DFT results

Compound	Space group	Case	experimental value	Functional	Remark	Result
tetragonal Ge2HfN4	I-42d	-	-	r²SCAN	-	mean clamped-ion dielectric constant 6.520; orientationally averaged refractive index in the long-wavelength limit 2.553
orthorhombic BaCaMgTe3	Cmcm	+1.5% biaxial strain in the (100) plane	-	PBEsol	-	volume 34 A^3/atom
orthorhombic perovskite yttrium indium oxide	-	+1.5% shear strain between [001] and [010]	unstrained YInO3 (P63cm): highest zone-centre phonon = 611 cm⁻¹ (powder, 295 K, Raman)	PBEsol	without LO-TO splitting	top zone-centre optical mode 613 cm⁻¹
trigonal CInLaN2O2	P3m1	-	-	PBEsol	-	volume 14 A^3/atom
HfV3N2	Amm2	-	-	r²SCAN	without LO-TO splitting	top zone-centre optical mode 626 cm⁻¹
orthorhombic ordered Ga0.5In0.5As0.5Sb0.5	Pmm2	-	-	HSE06	doubtful: it includes the strain energy of another functional's geometry	ΔE_f -0.3 eV atom⁻¹
HgCd3Se3Te	P3m1	on the lattice of HgZn3Se3Te	-	r²SCAN	-	mean NN distance 2.537 angstrom; average Cd-site bond length (4 nearest neighbors) 2.535 angstrom
monoclinic As3CuO8	C2/m	-	-	HSE12s	doubtful: it relaxed to a cell whose proportions differ from the given one's by over 8%	electron effective mass 0.52 m0
tetragonal AlCu2Ni2	I4/mmm	+2% biaxial strain in the (001) plane	-	PBEsol	-	DOS within ~0.2 eV of E_F 0.484 states/eV per atom; elastic strain energy 2.590 meV atom⁻¹; mean in-plane stress σ_∥ (positive = tensile) 1.700 GPa
monoclinic S4Se2Sn3	C2/m	-	-	mBEEF	doubtful	hole eff. mass (directional harmonic avg.) 0.532 m0
trigonal ordered HfS1.5Te0.5	P3m1	-	-	r²SCAN	-	DOS within ~0.2 eV of E_F 0.198 states/eV per atom
AlGa3N2Sb2	P3m1	-	-	HSE06	-	ΔE_f 0.0 eV atom⁻¹